{"compound": "Be8Se7O", "space_group": "P3m1", "method": "PET-OMAD-S (machine-learned potential)", "bulk modulus [GPa]": 86}
{"compound": "BaMgF2", "space_group": "R-3m", "method": "DFT-PBEsol", "volume [Å³/atom]": 23.3}
{"compound": "FrLi3S2", "space_group": "P-3m1", "system": "-1% biaxial strain in the (10-10) plane", "method": "DFT-r2SCAN", "lowest optical phonon at the zone centre (negative if imaginary) [cm⁻¹]": -41.98, "mean electronic relative permittivity": 2.797, "long-wavelength refractive index (mean over directions)": 1.672}
{"compound": "BaAg2Al3", "space_group": "P6/mmm", "method": "PET-OMat-S (machine-learned potential)", "formation energy [eV/atom]": -0.23}
{"compound": "cobalt monosulfide (CoS)", "space_group": "P6_3/mmc", "system": "on the lattice of TaS", "method": "DFT-HSE06", "remark": "doubtful", "lowest optical phonon at the zone centre (negative if imaginary) [cm⁻¹]": -287.5}
{"compound": "Ag2CdSiSeTe3", "space_group": "Cm", "system": "-2.4% biaxial strain in the (100) plane", "method": "PET-OMat-S (machine-learned potential)", "lowest optical phonon at the zone centre (negative if imaginary) [cm⁻¹]": 22.34}
{"compound": "OsSi4P4", "space_group": "P1", "system": "+3% uniaxial strain along [010], other dimensions held", "method": "DFT-r2SCAN", "energy relative to the unstrained cell [meV/atom]": 12.16, "uniaxial stress, positive in tension [GPa]": 7.474}
{"compound": "NaScCuAgCl6", "space_group": "R3", "method": "DFT-PBEsol", "formation energy [eV/atom]": -1.40}
{"compound": "HfTi4MoN6", "space_group": "P4/mmm", "method": "DFT (LDA)", "density of states within about 0.4 eV of the Fermi level [states/eV per atom]": 0.484}
{"compound": "Ga4AlN2As3", "space_group": "R3m", "method": "DFT-PBEsol", "elastic constant C33 [GPa]": 202.5, "elastic constant C44 [GPa]": 40.46, "Poisson's ratio (Hill average)": 0.296, "Vickers hardness (empirical estimate) [GPa]": 6.467, "longitudinal speed of sound in a polycrystal [km/s]": 5.306, "transverse speed of sound in a polycrystal [km/s]": 2.854}
{"compound": "Sr2PtPd", "space_group": "Fm-3m", "system": "on the lattice of Ca2PtPd", "method": "DFT (LDA)", "density of states within about 0.2 eV of the Fermi level [states/eV per atom]": 0.169}
{"compound": "Hf4IrAu", "space_group": "P4/mmm", "system": "+1% uniaxial strain along [001]", "method": "PET-OMat-S (machine-learned potential)", "energy relative to the unstrained cell [meV/atom]": 0.618, "uniaxial stress, positive in tension [GPa]": 0.956}
{"compound": "Al4NP2Sb", "space_group": "P-4m2", "system": "+1.6% biaxial strain in the (110) plane, other dimensions held", "method": "DFT-HSE06", "lowest optical phonon at the zone centre (negative if imaginary) [cm⁻¹]": 74.37}
{"compound": "LiNbO3-type zinc metatitanate", "system": "-4.5% uniaxial strain along [0001]", "method": "PBEsol+DMFT", "largest lasting moment of a d shell in the paramagnet [μB]": 0.000, "largest instantaneous moment of a d shell [μB]": 1.166}
{"compound": "ScAlSn", "space_group": "Cmcm", "method": "DFT-HSE06", "formation energy [eV/atom]": -0.45}
{"compound": "MnCuFe2Pt2Ni6", "space_group": "I4mm", "method": "DFT-r2SCAN", "Poisson's ratio (Hill average)": 0.371, "longitudinal speed of sound in a polycrystal [km/s]": 4.768, "transverse speed of sound in a polycrystal [km/s]": 2.158, "elastic Debye temperature [K]": 316.0}
{"compound": "AgCuMnSiTe4", "space_group": "I-4", "method": "DFT-HSE06", "magnetic moment [μB/atom]": 0.62}
{"compound": "LiYPdGe", "space_group": "F-43m", "method": "PET-OMat-S (machine-learned potential)", "longitudinal speed of sound in a polycrystal [km/s]": 4.558, "transverse speed of sound in a polycrystal [km/s]": 2.349, "elastic Debye temperature [K]": 302.1}
{"compound": "rock-salt GeSe", "space_group": "Fm-3m", "method": "OFR2", "volume [Å³/atom]": 21.5, "experiment": "GeSe (Pnma): volume = 22.57 Å³/atom (diffraction)"}
{"compound": "KLi2P", "space_group": "Fm-3m", "method": "DFT-PBEsol", "hole mass (harmonic mean over directions) [m_e]": 0.325, "elastic constant C11 [GPa]": 80.14, "elastic constant C12 [GPa]": 11.28, "elastic constant C44 [GPa]": -0.14, "shear modulus (Hill average) [GPa]": 7.29}
{"compound": "potassium metagallate (KGaO2)", "space_group": "P6_3/mmc", "method": "DFT-r2SCAN", "computed band gap [eV]": 4.07}
{"compound": "K2SeCl4", "space_group": "I4/mmm", "method": "DFT-r2SCAN", "lowest optical phonon at the zone centre (negative if imaginary) [cm⁻¹]": 52.86}
{"compound": "Ru3Zn", "space_group": "P-6m2", "method": "MACE-MPA-0 (machine-learned potential)", "volume [Å³/atom]": 13.9}
{"compound": "LiTl4F5", "space_group": "I4/m", "method": "DFT-PBEsol", "elastic constant C13 [GPa]": 22.03, "elastic constant C33 [GPa]": 46.85, "elastic constant C44 [GPa]": 16.84, "Poisson's ratio (Hill average)": 0.283, "longitudinal speed of sound in a polycrystal [km/s]": 2.151, "transverse speed of sound in a polycrystal [km/s]": 1.183}
{"compound": "ScZrCu6", "space_group": "P4/mmm", "method": "DFT-PBEsol", "formation energy [eV/atom]": 0.05}
{"compound": "Sn3Ge8Pb", "space_group": "P3m1", "system": "-2.25% biaxial strain in the (11-20) plane", "method": "DFT-PBEsol", "remark": "without LO-TO splitting", "highest zone-center phonon [cm-1]": 261}
{"compound": "Hf2TiSe3Te3", "space_group": "P3m1", "system": "+1.5% uniaxial strain along [11-20]", "method": "HSE06+D3(BJ)", "volume [Å³/atom]": 25.1}
{"compound": "W2Co", "space_group": "Cmmm", "method": "DFT-PBEsol", "volume [Å³/atom]": 13.8}
{"compound": "Fe2CoPtNi2", "space_group": "P4mm", "system": "-2.4% biaxial strain in the (110) plane", "method": "HISS", "remark": "doubtful: it relaxed to a cell whose proportions differ from the given one's by over 8%", "computed band gap [eV]": 0.00}
{"compound": "Al6BAs7", "space_group": "R3m", "method": "DFT-PBEsol", "formation energy [eV/atom]": -0.28}
{"compound": "Zr6RuAlC4", "space_group": "P-6m2", "method": "PET-MAD-S 1.6 (machine-learned potential)", "shear modulus (Hill average) [GPa]": 100.4, "Young's modulus (Hill average) [GPa]": 248.4, "elastic constant C11 [GPa]": 313.0, "elastic constant C12 [GPa]": 78.64, "elastic constant C13 [GPa]": 84.62, "elastic constant C33 [GPa]": 293.7}
{"compound": "RbMgBiBr6", "space_group": "P312", "method": "DFT (LDA)", "remark": "doubtful: it relaxed to a cell whose proportions differ from the given one's by over 8%", "formation energy [eV/atom]": -1.50}